Simulation summary

rutile MgF2 [P42/mnm], +1% biaxial strain in the (001) plane by PBEsol -> V/N 11.0 Å³ per atom; vs expt.: unstrained MgF2 (P42/mnm): volume 10.88 Å³/atom (diffraction)
Y3LuO6 [R3], biaxially strained by +2.4% in the (0001) plane by PBE -> V/N 14.9 Å³ per atom
Sn2O [P-3m1] by PBE -> V/N 19.9 Å³ per atom
VO2 [Imma] by SevenNet-l3i5 (machine-learned potential) -> V/N 16.7 Å³ per atom; vs expt.: VO2 (P21/c): volume 9.79 Å³/atom (diffraction)
brookite TiO2 [Pbca], -3% uniaxial strain parallel to [010] by PET-OMAD-S+D3(BJ) (machine-learned potential) -> V/N 10.4 Å³ per atom; vs expt.: unstrained TiO2 (Pbca): volume 10.72 Å³/atom (diffraction)
Zn2SeS [P3m1], ordered, space group P3m1, 25% unlike pairs by PBEsol -> V/N 20.8 Å³ per atom
C [R-3m], R-3m (form 2) before relaxation by optB88-vdW -> V/N 9.0 Å³ per atom; vs expt.: C (Fd-3m): volume 5.67 Å³/atom (diffraction)
tetragonal K2SnCl6, +1.5% uniaxial strain parallel to [001] by PBE -> V/N 30.3 Å³ per atom; vs expt.: unstrained K2SnCl6 (P4/mnc): volume 27.61 Å³/atom (diffraction)
W2Nb2GeSi7 [Pm] by PBE -> V/N 14.5 Å³ per atom
Si3GeC2 [Cc], biaxially strained by -2.4% in the (001) plane by r2SCAN -> V/N 12.7 Å³ per atom
Be12Pt [I4/mmm] by LDA -> V/N 7.9 Å³ per atom
ZrTiO4 [P2_1/m], 6 GPa by PBEsol -> V/N 10.4 Å³ per atom